Simulation summary

Within r2SCAN+U, Ni4CuO8 [R-3m] is found to have a formation energy of -0.81 eV per atom.
Within r²SCAN, OsBa2KO6 [P2_1/c] is found to have a volume of 16.2 Å³ per atom.
Within diffusion Monte Carlo on cohesion (with LDA's fixed nodes, against r2SCAN+rVV10), Sr4As2O [I4/mmm] is found to have a correction by diffusion Monte Carlo to the cohesive energy of -0.28 eV per atom.
Al4CaBaO8 [Imm2] was studied in HSE, where its volume equals 13.2 Å³ per atom.
PdNa2Br6 [P-31m] was studied in r2SCAN+rVV10, where its volume equals 27.3 Å³ per atom.
IrGa3 [P42/mnm] was studied in r²SCAN, where its density equals 9.49 g/cm³ and its cohesive energy equals 4.29 eV/atom.
Within r2SCAN+rVV10, HeNiO2 [R-3m] is found to have a magnetic moment of 0.00 μB per atom.
AuTeI [P21/c] was studied in r2SCAN+rVV10, where its volume equals 32.8 Å³ per atom. In experiments on it, the volume is 32.36 Å³/atom (diffraction).
Y3LaO6 [R3] was studied in r²SCAN, where its density equals 5.48 g/cm³, its energy above competing phases equals 50 meV/atom and its cohesive energy equals 7.11 eV/atom.
Ti6SnSb [Pm-3] was studied in GGA-PBE, where its magnetic moment equals 0.00 μB per atom.
Within GGA-PBE, TaK3Te4 [P-42_1c] is found to have a density of 4.09 g/cm³, an energy above competing phases of -50 meV/atom and a cohesive energy of 3.34 eV/atom.
Li3N [Fm-3m] was studied in r²SCAN, where its formation energy equals -0.30 eV per atom. Experiment gives Li3N (P6/mmm) a formation enthalpy of -164.56 kJ/mol (298 K).
BiPt2K2 [Immm] was studied in r²SCAN, where its magnetic moment equals 0.00 μB per atom.
LaCuOS [P4/nmm] was studied in r²SCAN, where its magnetic moment equals 0.00 μB per atom.
Within r²SCAN, NbCdO3 [R-3c] (ISPIN = 1) is found to have a formation energy of -2.14 eV per atom.
Within r²SCAN, KCrF3 [I4/mcm] is found to have a density of 3.37 g/cm³, an energy above competing phases of 68 meV/atom and a cohesive energy of 4.27 eV/atom.
BeNaH3 [P2_1] was studied in HSE, where its theoretical least direct gap equals 6.57 eV.
Within GGA-PBE, Al3MnY3Ge2 [P-62m] is found to have a largest atomic moment of 2.51 μB, a magnetisation of 0.00 T, a size of the spin polarisation at Fermi level of 0.0 % and a lead of parallel spins over the best other order of -106 meV per magnetic atom.
Within HSE, IrCo3O6 [R3] is found to have a band gap by HSE06 of 0.82 eV.
N2S4HO4 [P-1] was studied in r2SCAN+D4, where its density equals 2.26 g/cm³ and its energy above competing phases equals 192 meV/atom.
Within r²SCAN, beta-copper silver sulfide is found to have a formation energy of -0.16 eV per atom.
Within r2SCAN+rVV10, TlSbTeSe [Cm] is found to have a theoretical least direct gap of 0.53 eV.
bismuth(III) fluoride (BiF3) [Pm-3m] was studied in r²SCAN, where its formation energy equals -2.50 eV per atom. In the lab, BiF3 (phase not stated) shows a formation enthalpy of -910.8 kJ/mol, or -2.36 eV/atom (298 K).
Co2HgO4 [Fd-3m] (ISPIN = 1) was studied in r²SCAN, where its formation energy equals -1.02 eV per atom.
TcRuCl6 [P-31m] was studied in r2SCAN+rVV10, where its magnetic moment equals 0.38 μB per atom.
Mg3Na2Cl8 [R-3m] was studied in the RPA on the volume (on PBEsol's orbitals), where its volume by the RPA equals 23.06 Å³ per atom.
Within GGA-PBE, Ag2NdO4 [I41/a] is found to have a volume of 13.7 Å³ per atom.
TiLaBaKO5 [P4/n] was studied in r²SCAN, where its magnetic moment equals 0.00 μB per atom.
Within r2SCAN+U, CrAl3Zn2O8 [R-3m] is found to have a magnetic moment of 0.00 μB per atom.
MoSi2P4 [P6_3/mmc] (gap: G0W0, wavelength: 808, thickness: 500) was studied in r²SCAN, where its theoretical Kane energy of the transition across the least direct gap equals 1.90 eV.
ZnCu2Zr [Fm-3m] was studied in r²SCAN, where its shear modulus equals 50 GPa and its Young's modulus equals 133 GPa.
Within PBEsol+DMFT at 600 K with a fixed double counting, CoKCl4 [I4_1/a] (double counting: fixed, kelvin: 600) is found to have a magnetic ions' share of the states at the poorer edge of the gap by DMFT, taken as 0 if there is no gap or a wide band sets it of 0.0 %.